At the PBE+D3(BJ) level, TaMo3S8 in P-6m2 (-0.5% biaxial strain in the (0001) plane) shows a volume of 18 Å³/atom. According to r2SCAN, tetragonal Mo₅B₂Si in I4/mcm, #140 (5 GPa) has a volume of 12 Å³/atom. Experimentally, Mo5B2Si (I4/mcm) at ambient pressure has a volume of 12.47 Å³/atom (diffraction). According to PET-OMAD-S (machine-learned potential), orthorhombic ZrGeO₄ in Cmmm, #65 (under uniaxial strain of +2% in the [100] direction) has a volume of 11 Å³/atom. Experimentally, unstrained ZrGeO4 (I41/a) has a volume of 10.41 Å³/atom (diffraction). At the r2SCAN level, tetragonal SnNbPb₂O₆ in I4/m, #87 (remark: doubtful: two programs disagree under PBEsol) shows a volume of 14 Å³/atom.